L10 AuCu in P4/mmm, No. 123, -1% isotropic strain within the (001) plane; EAM (force field) (remark: doubtful: it relaxed to a cell whose proportions differ from the given one's by over 8%); E_strained − E_unstrained: 0.611 meV per atom; average in-plane stress (tensile positive): -0.722 GPa
Hg6PAs in P-6m2, No. 187; DFT (LDA) (remark: doubtful: it includes the strain energy of another functional's geometry); formation energy: 0.37 eV per atom
PbTi2ZrO6 in R32; SevenNet-0 (machine-learned potential) (remark: without LO-TO splitting); maximum zone-center phonon frequency (no LO-TO splitting): 584 cm⁻¹
rhombohedral perovskite KNbO3; DFT-PBE; C33: 193.9 GPa; C44: 26.02 GPa; νH: 0.351; aggregate compressional wave velocity VP: 5.692 km/s; transverse elastic wave velocity in the polycrystal: 2.724 km/s; Debye temperature from elastic constants: 383.8 K
B20 NiSi in P2_13, No. 198, +3% [110] uniaxial strain; AM05; atomic volume: 11.1 A^3/atom [experiment: unstrained NiSi (Pnma): volume = 12.10 Å³/atom (diffraction)]
Cs2CuSbF6 in P4/mmm, No. 123, pressure: 10 GPa; PET-OMAD-S (machine-learned potential); atomic volume: 15.5 A^3/atom
AuYH4 in Cmmm, No. 65; rev-vdW-DF2; mass per unit volume: 7.393 g cm⁻³; mean nearest-neighbour (NN) spacing: 1.787 Å; lattice parameter a: 4.672 Å; cell parameter along the b axis: 6.404 Å; lattice parameter c: 4.353 Å; avg. NN distance at the Y site (2 neighbors): 2.175 Å
Ni3AuCu2Sn2 in Pm, No. 6; DFT-PBEsol (remark: doubtful); maximum distance from Cu to its first-shell neighbors: 2.858 Å
MgCdTe2 in P3m1, No. 156, (0001) plane strained biaxially by +1.5%, remaining dimensions unchanged; HSE06@PBE; calculated minimum direct band gap: 2.005 eV
WMo3 in P2/m, No. 10, -2.4% [001] uniaxial strain; DFT (r2SCAN) (remark: doubtful); E_strained − E_unstrained: 10.64 meV per atom
In5P4Sb in I-4, No. 82; DFT-PBEsol; lattice parameter a: 9.481 Å; lattice parameter c: 6.007 Å; mass per unit volume: 5.042 g cm⁻³; mean nearest-neighbour (NN) spacing: 2.572 Å
stannite Cu2HgSnSe4 in I-42m, No. 121; DFT (r2SCAN); lattice parameter a: 5.864 Å; lattice parameter c: 11.48 Å; mass per unit volume: 6.410 g cm⁻³; mean nearest-neighbour (NN) spacing: 2.473 Å; distance from tin to the closest atom in its first coordination shell: 2.588 Å; maximum distance from Sn to its first-shell neighbors: 2.588 Å [experiment: a = 5.818 Å (tetragonal), density = 6.514 g/cm³ (tetragonal, calculated from X-ray lattice parameters)]